With HSE06 hybrid DFT, we obtain for Li3As (space group P63/mmc) a calculated band gap of 1.17 eV.
With r2SCAN meta-GGA, we obtain for YPt2Ga2 (space group #139) a ρ of 11.42 g/cc, an atomization energy per atom of 5.20 eV/atom and a density of states at the Fermi level of 0.44 per eV per atom.
With HSE06 hybrid DFT, we obtain for CuFe2InSe4 (space group #121) a calculated band gap of 1.68 eV.
Calculations on barium nickel tungstate (space group #225) with DFT (PBE) yield a volume per atom of 13.4 Å³/atom. In experiments on it, the volume is 13.12 Å³/atom (diffraction).
Calculations on Zr2Be (space group #139) with DFT (PBE) yield a magnetic moment of 0.00 μ_B/atom.
Calculations on Na3Fe2O6 (space group #5) with r2SCAN meta-GGA yield a heat of formation of -1.53 eV/atom.
With r2SCAN meta-GGA, we obtain for Cr3TcO8 (space group #65) a ρ of 5.35 g/cc, a decomposition energy (negative if stable) of -31 meV atom⁻¹, an atomization energy per atom of 5.37 eV/atom and a density of states at the Fermi level of 0.17 per eV per atom.
With r2SCAN+rVV10, we obtain for KLiF2 (space group Cmce) a calculated minimum direct band gap of 6.95 eV.
Calculations on (H3O)IO3 (space group #161) with r2SCAN+D4 yield a volume per atom of 10.4 Å³/atom.
With r2SCAN+U, we obtain for La2CeTe2Br5 (space group I4/mmm) a heat of formation of -2.01 eV/atom.
With r2SCAN meta-GGA, we obtain for CsEuZnO3 (space group #63) a volume per atom of 18.8 Å³/atom.
With r2SCAN meta-GGA, we obtain for Co3Te8 (space group R-3) a rigidity modulus of 43 GPa and a modulus of elasticity of 103 GPa.
With r2SCAN+rVV10, we obtain for Mg2In2Se5 (space group #164) a volume per atom of 25.5 Å³/atom.
With r2SCAN meta-GGA, we obtain for KBa2Nb3O10 (space group #38) a ρ of 5.13 g/cc and an atomization energy per atom of 6.33 eV/atom.
Calculations on BiCuMo2O8 (space group I-4) with r2SCAN+rVV10 yield a volume per atom of 12.3 Å³/atom.
Calculations on CeIr2Ge2 (space group P4/nmm) with DFT-LDA (remark: the magnetic order is undecided) yield a magnetic moment of 0.00 μ_B/atom.